Compound  Space group  System  Theory  Remark  Result  observed
GeBi2Sb2Te7  P-3m1  +1.5% biaxial strain in the (0001) plane, other dimensions held  rev-vdW-DF2  -  mean NN distance 3.080 Å; minimum first-shell coordination distance d_min of Sb 3.051 Å; largest Sb–ligand distance in the first coordination shell 3.225 Å  -
AlGaPAs  No. 25  -2.4% [010] uniaxial strain, lateral dimensions fixed  PBEsol  doubtful  relative permittivity εr (electronic contribution, averaged over directions) 10.27; isotropically averaged refractive index n(λ → ∞) 3.205  -
LuLaO3  No. 11  -  revPBE  -  calculated bandgap 4.1 eV  LuLaO3 (perovskite, Pnma): optical gap 5.6 eV
Fe2Hf  No. 227  magnetic moments reversed on every other (001) plane  PBE  -  near-Fermi-level density of states (DOS, window half-width ≈ 0.2 eV) 1.444 states/eV per atom; largest on-site spin moment 0.721 μB  -
Pb2RbI5  No. 140  +1.5% isotropic strain within the (110) plane  PBEsol  -  energy relative to the unstrained structure 1.690 meV per atom; average in-plane stress (tensile positive) 0.467 GPa  -
alpha-MnS  Fm-3m  at 3 GPa  SevenNet-l3i5 (machine-learned potential)  not the ground state; without LO-TO splitting  highest Γ-point phonon frequency 222 cm-1  MnS (rock salt, Fm-3m) at ambient pressure: highest zone-centre phonon 185 cm⁻¹ (infrared reflectance)
lithium niobite (NbLiO2)  -  -0.5% isotropic strain within the (0001) plane  MACE-MPA-0 (machine-learned potential)  -  lowest ω_opt(Γ) (< 0 if imaginary) 63.80 cm-1  -
rock-salt InN  Fm-3m  -  r2SCAN  -  volume 13 Å3/atom  InN (P63mc): volume 15.39 Å³/atom (diffraction)
Si4C3Ge  No. 8  -  PBEsol  -  volume 12 Å3/atom  -
RhRu2  No. 15  +2.4% [001] uniaxial strain, lateral dimensions fixed  LDA  -  calculated bandgap 0.0 eV  -
ZnMg2O3  No. 71  -1.6% isotropic strain within the (010) plane  PBE0@PBE  -  calculated bandgap 5.7 eV  -
MoVTiN3  No. 156  at 6 GPa  PBEsol  -  cell parameter a 2.903 Å; unit cell dimension c 7.431 Å; calculated density 7.252 g cm⁻³; mean NN distance 2.059 Å; minimum first-shell coordination distance d_min of V 2.004 Å; largest V–ligand distance in the first coordination shell 2.078 Å  -
Al3ZnPd12  No. 123  -  PBE  doubtful  near-Fermi-level density of states (DOS, window half-width ≈ 0.4 eV) 0.737 states/eV per atom  -
Y2GaInN4  No. 111  -  PBE  -  elastic constant C13 102.3 GPa; elastic constant C33 147.2 GPa; elastic constant C44 40.93 GPa  -
Ni5PtFe2  No. 123  -  EAM (force field)  -  K0 174 GPa  -
IrMoGe2  No. 4  -2.4% isotropic strain within the (001) plane  PBEsol  -  near-Fermi-level density of states (DOS, window half-width ≈ 0.2 eV) 0.611 states/eV per atom; energy relative to the unstrained structure 10.07 meV per atom; average in-plane stress (tensile positive) -4.979 GPa  -
MoNb3O6  No. 146  ε_biax = +1% in the (0001) plane, all other strains zero  PBEsol  -  near-Fermi-level density of states (DOS, window half-width ≈ 0.2 eV) 0.678 states/eV per atom; energy relative to the unstrained structure 3.182 meV per atom; average in-plane stress (tensile positive) 4.914 GPa  -
Li2KAsO4  No. 121  -  SevenNet-l3i5 (machine-learned potential)  -  lowest ω_opt(Γ) (< 0 if imaginary) 146.9 cm-1  -
YCl3  No. 176  uniaxial strain ε = -2.4% along [0001]  r2SCAN  -  energy relative to the unstrained structure 0.717 meV per atom; longitudinal stress in uniaxial tension (+) or compression (−) -0.613 GPa  -
GeWO5  I4mm  -  CHGNet 0.3.0 (machine-learned potential)  -  lowest ω_opt(Γ) (< 0 if imaginary) -61.37 cm-1  -
stannite SnCdCu2S4  No. 121  -  PET-OMat-S+D3(BJ) (machine-learned potential)  without LO-TO splitting  highest Γ-point phonon frequency 344 cm-1  -
NbWS4  No. 187  -  PBEsol  -  near-Fermi-level density of states (DOS, window half-width ≈ 0.2 eV) 0.426 states/eV per atom  -
NiCo2  No. 129  -  optB86b-vdW  -  ΔEf 0.0 eV/atom  -
Al2MgCGe  No. 156  uniaxial strain ε = -2.4% along [0001]  r2SCAN  -  near-Fermi-level density of states (DOS, window half-width ≈ 0.2 eV) 0.097 states/eV per atom; energy relative to the unstrained structure 3.728 meV per atom; longitudinal stress in uniaxial tension (+) or compression (−) -3.263 GPa  -
orthorhombic NiTiSi  No. 62  -2% isotropic strain within the (001) plane  LDA  -  near-Fermi-level density of states (DOS, window half-width ≈ 0.4 eV) 0.478 states/eV per atom; energy relative to the unstrained structure 11.48 meV per atom; average in-plane stress (tensile positive) -7.723 GPa  -
CoAgCu  P3m1  -3% biaxial strain in the (0001) plane  PBE  -  volume 13 Å3/atom  -
SnAlCu3Ag3  No. 6  +2.4% isotropic strain within the (001) plane  r2SCAN  -  volume 16 Å3/atom  -
β-quartz SiO2  -  +1.2% isotropic strain within the (10-10) plane  PBEsol  -  energy relative to the unstrained structure 2.392 meV per atom; average in-plane stress (tensile positive) 2.393 GPa  -
L12 Ni3Mn  No. 221  -  PBE  -  near-Fermi-level density of states (DOS, window half-width ≈ 0.2 eV) 1.006 states/eV per atom; average Fermi velocity 2.403 10⁵ m/s; spin polarization near the Fermi level 5.13 %; largest on-site spin moment 3.131 μB  ordered moment 3.18 μB (powder, for Mn, ordered, W = 0.905, neutron diffraction)
SnGe4Si  No. 156  -1.5% isotropic strain within the (11-20) plane  GFN1-xTB (tight binding)  -  lowest ω_opt(Γ) (< 0 if imaginary) 31.96 cm-1  -
Ge2Sc2Te5  No. 164  -  PBEsol  -  directionally averaged hole effective mass (harmonic mean) 0.777 m₀  -
Ge5C3  No. 8  -1.5% isotropic strain within the (001) plane  PBEsol  -  near-Fermi-level density of states (DOS, window half-width ≈ 0.2 eV) 0.141 states/eV per atom; average in-plane stress (tensile positive) -2.409 GPa  -